Calculated properties

According to GW (G₀W₀@PBE), Ag2AlBZrO6 (space group R3m) has a calculated Eg of 1.98 eV.

At the rev-vdW-DF2 level, Mo4Se5S3 (space group Cm) shows a calculated Eg of 0.83 eV.

At the revPBE level, Li4NbZn3O8 (space group R-3m) shows a calculated Eg of 0.00 eV.

According to DFT (r2SCAN), LiBO2 (space group P2_1/c) (biaxially strained by -0.5% in the (001) plane) has a calculated Eg of 6.27 eV. Experimentally, unstrained LiBO2 (P21/c) has an optical gap of 7.56 eV (vacuum-UV transmission cutoff).

At the DFT (PBE) level, LiMgPt4 (space group P-6) (biaxially strained by +2.4% in the (0001) plane) shows a calculated Eg of 0.00 eV.

According to DFT (PBEsol), BaSrTi2O6 (space group Amm2) has a calculated Eg of 1.94 eV. In the lab, Ba0.5Sr0.5TiO3 (alloy, Pm-3m) shows an optical gap of 3.2 eV (film, spin-coated at 8000 rpm on Si(100), annealed 850 C, reflectance Tauc plot).

According to hybrid DFT (HSE06), Ba3PbTi2O9 (space group P4mm) (pressure: 15 GPa) has a calculated Eg of 2.27 eV.

According to HSE06@PBE, Ga2S2Te (space group I4_1md) (biaxially strained by +2.4% in the (001) plane) has a calculated Eg of 2.94 eV.

According to DFT (LDA), ordered AlP0.5As0.5 (space group P3m1) (+1% uniaxial deformation along [0001]) has a calculated Eg of 1.11 eV.

At the HSE06@PBE level, Mg2CdZn3O6 (space group Cm) (uniaxial ε_[001] = -2.25%, ε⊥ = 0) shows a calculated Eg of 2.87 eV.

According to DFT (PBEsol), Sc8AlInN10 (space group R-3m) (pressure: 12 GPa) has a calculated Eg of 0.16 eV.

At the HSE06@PBE level, Li6O2ClI (space group P4/mmm) shows a calculated Eg of 5.86 eV.

At the PBE0 level, In2Al3BN6 (space group P3m1) shows a calculated Eg of 1.80 eV.

At the GW (G₀W₀@PBEsol) level, CsNbO3 (space group Amm2) shows a calculated Eg of 5.85 eV.

According to r2SCAN+rVV10, galena (PbS) (space group Fm-3m) has a calculated Eg of 0.58 eV. Measurements on PbS (Fm-3m) find a band gap of 0.4 eV (galena).

At the PW91 level, AgCo2Al6 (space group P4/mmm) (pressure: 4 GPa) shows a calculated Eg of 0.00 eV.

At the DFT (PBEsol) level, Ru2Rh3Co3 (space group P3m1) (biaxially strained by +2% in the (0001) plane) shows a calculated Eg of 0.00 eV.

According to DFT (PBE), ZnTiCO (space group R3m) (biaxially strained by +0.5% in the (10-10) plane) has a calculated Eg of 0.00 eV.

At the DFT (PBE) level, Sr2TiSnO6 (space group I4/m) (biaxially strained by -1.2% in the (001) plane) shows a calculated Eg of 3.00 eV.

According to HSE06@PBE, In4Te2SeS (space group P3m1) (biaxially strained by -2% in the (0001) plane) has a calculated Eg of 0.81 eV.

According to PBE0, half-Heusler YPtSb has a calculated Eg of 1.58 eV. Experimentally, it has a band gap of 0.16 eV (high-temperature resistivity).

At the HSEsol level, ScN (space group P63/mmc) (started as NiAs type) shows a calculated Eg of 0.99 eV. Experiment gives ScN (rock salt, Fm-3m) a band gap of 1.2 eV (ARPES).

According to HSE06@PBE, ordered Cd0.5Zn0.5S (space group Ima2) has a calculated Eg of 2.32 eV.

According to DFT (PBEsol), LuYO3 (space group P3m1) (+2% biaxial strain in the (0001) plane, other dimensions held) has a calculated Eg of 4.17 eV.